{"formula": "BaMnP2Se8", "sg": "P-3", "xc": "DFT (PBEsol)", "formation enthalpy [eV per atom]": -0.5}
{"formula": "Li₃PS₄", "sg": "I-42m", "xc": "HSE06 hybrid DFT", "remark": "doubtful: it includes the strain energy of another functional's geometry", "formation enthalpy [eV per atom]": -1.0}
{"formula": "VCl₃", "sg": "C2/m", "case": "freestanding sheet, 1-layer slab", "xc": "MACE-MPA-0 (machine-learned potential)", "remark": "doubtful: it includes the strain energy of another functional's geometry", "formation enthalpy [eV per atom]": -1.4}
{"formula": "V₂CuPtPd₁₂", "sg": "I4/mmm", "xc": "BEEF-vdW", "remark": "doubtful: it includes the strain energy of another functional's geometry", "formation enthalpy [eV per atom]": -0.1}
{"formula": "LaY4Au5", "sg": "P4/mmm", "xc": "TM", "remark": "doubtful: it includes the strain energy of another functional's geometry", "formation enthalpy [eV per atom]": -0.7}
{"formula": "ordered Ge₁.₅Si₁.₅N₄", "sg": "Cc", "xc": "DFT-LDA", "formation enthalpy [eV per atom]": -1.0}
{"formula": "CaCoNiGe₂", "sg": "I-4m2", "xc": "optB88-vdW", "remark": "doubtful: it includes the strain energy of another functional's geometry", "formation enthalpy [eV per atom]": -0.5}
{"formula": "CoNi₃Ag₂Sb₈", "sg": "Cm", "xc": "r2SCAN meta-GGA", "remark": "doubtful: it includes the strain energy of another functional's geometry", "formation enthalpy [eV per atom]": 0.0}
{"formula": "Ba₃Sc₂ZrO₉", "sg": "P-3m1", "xc": "MACE-MPA-0 (machine-learned potential)", "formation enthalpy [eV per atom]": -3.1}
{"formula": "Lu₂O₂Se", "sg": "P6₃/mmc", "xc": "MACE-MPA-0 (machine-learned potential)", "formation enthalpy [eV per atom]": -3.3}
{"formula": "ordered Ba₀.₅Sr₀.₅Al₂S₄", "sg": "C222", "xc": "DFT (PBEsol)", "formation enthalpy [eV per atom]": -1.5}
{"formula": "LaO₂", "sg": "P-1", "xc": "rMS-RPBEl", "remark": "doubtful: it includes the strain energy of another functional's geometry", "formation enthalpy [eV per atom]": -2.7}
{"formula": "WCo2Ni", "sg": "I-4m2", "xc": "r2SCAN meta-GGA", "formation enthalpy [eV per atom]": 0.1}
{"formula": "WNi3", "sg": "I4/mmm", "xc": "DFT (PBEsol)", "formation enthalpy [eV per atom]": -0.1}
{"formula": "CoPd₂", "sg": "C2/m", "xc": "HSE06 hybrid DFT", "remark": "doubtful: it includes the strain energy of another functional's geometry", "formation enthalpy [eV per atom]": -0.3}
{"formula": "MgSc₃S", "sg": "Pm-3m", "xc": "PET-OMAD-S (machine-learned potential)", "formation enthalpy [eV per atom]": -0.8}
{"formula": "AgCuZnGeTe₄", "sg": "I-4", "xc": "rev-vdW-DF2", "remark": "doubtful: it includes the strain energy of another functional's geometry", "formation enthalpy [eV per atom]": -0.2}
{"formula": "Nb3TaVN5", "sg": "Cm", "xc": "MACE-MPA-0 (machine-learned potential)", "formation enthalpy [eV per atom]": -1.0}
{"formula": "Cr₃Pd", "sg": "Pm-3n", "xc": "RPA@r2SCAN", "remark": "doubtful: it includes the strain energy of another functional's geometry", "formation enthalpy [eV per atom]": 0.2}
{"formula": "Ir8SiGe3", "sg": "Pm", "xc": "r2SCAN meta-GGA", "formation enthalpy [eV per atom]": -0.2}
{"formula": "gamma-WO₃", "measured": "formation enthalpy = -842.9 kJ/mol, or -2.184 eV/atom", "xc": "MS1", "remark": "doubtful: it includes the strain energy of another functional's geometry", "formation enthalpy [eV per atom]": -2.1}
{"formula": "Ba₄SO₃", "sg": "P-43m", "xc": "MACE-MPA-0 (machine-learned potential)", "formation enthalpy [eV per atom]": -2.3}
{"formula": "Ca₂In₂S₅", "sg": "P-3m1", "case": "freestanding sheet, 1-layer slab", "xc": "r2SCAN+D3(BJ)", "formation enthalpy [eV per atom]": -1.6}
{"formula": "Sn4SeSTe2", "sg": "Pm", "xc": "DFT (PBEsol)", "formation enthalpy [eV per atom]": -0.3}